Calculated properties

crystal  symmetry  method  calculated maximum gap around the Fermi energy [eV]  calculated HOMO-LUMO energy gap ΔEHL [eV]  observed
monoclinic Hf1 S3  P21/m  vdW-DF3-opt2  1.052  1.052  band gap = 2.45 eV (monoclinic P2_1/m, single crystal, UV-VIS absorption)